Simulation summary

When Ti2NbVO8 in Cmm2 is calculated with DFT-PBE, the maximum local spin moment is 1.242 μB.

We ran r2SCANh on CrGeTe3 in R-3 and found that its maximum local spin moment is 3.396 μB. As measured, it has an ordered moment of 3 μB (layered van der Waals crystal, ferromagnetic, single crystal, for Cr, 10 K, magnetization).

When Mn2Ta2O7 in Fd-3m (AFM, alternating (001) planes) is calculated with DFT-PBEsol, the maximum local spin moment is 4.644 μB and the E − E_FM (FM-initialized reference) is -22.09 meV per Mn atom.

When Gd3Sc8Ru4 in Fm-3m is calculated with PBE+U, the maximum local spin moment is 6.990 μB.

When BaB2CrO6 in R-3 is calculated with DFT (r2SCAN), the maximum local spin moment is 2.350 μB.

When AuCrO2 in C2/m is calculated with DFT-PBEsol, the maximum local spin moment is 2.261 μB.

We ran DFT-PBE on V6Ni6B in Fd-3m and found that its maximum local spin moment is 0.000 μB.

When TiCl2 in P-3m1 is calculated with hybrid DFT (HSE06) (remark: doubtful), the maximum local spin moment is 0.153 μB.

When Fe8Ni3Si5 in Pm-3m is calculated with DFT-PBE, the maximum local spin moment is 0.710 μB.

When CdCu3SnSiO8 in R3m (-2% isotropic strain within the (0001) plane) is calculated with hybrid DFT (HSE06), the maximum local spin moment is 0.748 μB.

When VBrCl in Cm (1.5 GPa) is calculated with DFT (LDA), the maximum local spin moment is 2.467 μB.

When MnSiN2 in Pna21 (shear strain of +4.5% between the [100] and [001] directions) is calculated with DFT-PBE, the maximum local spin moment is 3.624 μB, the energy difference ΔE with respect to the unstrained lattice is 4.869 meV per atom and the tangential stress is 3.231 GPa.

When Sr3ScNiO6 in R-3c is calculated with PBE+U, the maximum local spin moment is 1.460 μB.

We ran DFT (r2SCAN) on KCrSi3O8 in P-1 and found that its maximum local spin moment is 2.860 μB.

When a 2D sheet of Cu2ReBr6 is calculated with DFT-PBE, the maximum local spin moment is 2.195 μB.

When SrMnB3O7 in Cmme is calculated with PBE+U, the maximum local spin moment is 3.880 μB.